Sm2Ir2O7 pyrochlore: theory against experiment

Bulk modulus
- calculated, r2SCAN: 207 GPa
- expt.: 200.7 GPa (pyrochlore, powder, 300 K, high-pressure synchrotron XRD)
- expt.: 198.4 GPa (cubic pyrochlore, 300 K, high-pressure synchrotron powder XRD)